Simulation summary

Experimentally, undoped BiTaO4 (P-1) has a band gap of 3.06 eV (powder, UV-vis diffuse reflectance). HSE06 hybrid DFT gives S substituting for O (site 3 of 8) in BiTaO4 (space group P-1) (1 in 16) a theoretical widest gap near the Fermi level of 3.566 eV and a theoretical gap between filled and empty levels of 3.566 eV. PBE0 predicts that Bi substituting for Si in Ag2FeSiS4 (space group Pc) (1 in 4) has a theoretical widest gap near the Fermi level of 1.844 eV, a theoretical gap between filled and empty levels of 1.844 eV, a net spin moment of the cell of 17 μB and a largest spin moment on one atom of 3.711 μB. Experimentally, undoped SnS (orthorhombic, Pnma) has a band gap of 1.11 eV (single crystal, 77 K, indirect, optical absorption). r2SCAN+rVV10 gives the point defect Mo$_{Sn}$ in herzenbergite (tin monosulfide) (1 out of 16) (remark: doubtful: the moment doesn't fit the electron count, so bands are partly filled on this k-mesh) a theoretical widest gap near the Fermi level of 0.626 eV and a theoretical gap between filled and empty levels of 0.000 eV. r2SCAN0 gives monoclinic Mo4 S1 Se6 Te1 (space group Pm) a theoretical widest gap near the Fermi level of 1.871 eV and a theoretical gap between filled and empty levels of 1.871 eV. B1WC gives a neutral Cd vacancy in K4CdBi2 (space group R-3m) (28-atom cell) (remark: doubtful) a theoretical widest gap near the Fermi level of 0.661 eV. Experimentally, undoped Ge1 S3 Tl2 (P-1) has a band gap of 2.3 eV. r2SCAN+rVV10 gives the point defect Nb$_{Ge}$ in triclinic Ge1 S3 Tl2 (space group P$\bar{1}$) (1 out of 6) a theoretical widest gap near the Fermi level of 0.838 eV and a theoretical gap between filled and empty levels of 0.838 eV. DD-RSH-CAM gives the point defect Ni$_{Ag}$ (site 4 of 4) in monoclinic Ag4 Cd1 Ge2 S7 (space group Cc) (1 out of 8) a theoretical widest gap near the Fermi level of 1.976 eV, a theoretical gap between filled and empty levels of 1.976 eV, a net spin moment of the cell of 1 μB and a largest spin moment on one atom of 1.002 μB. HSE06 hybrid DFT predicts that the point defect As$_{S}$ in tetragonal Cd1 S2 Te2 Zn3 (space group P$\bar{4}$m2) (1 out of 8) has a theoretical widest gap near the Fermi level of 1.690 eV and a theoretical gap between filled and empty levels of 0.000 eV.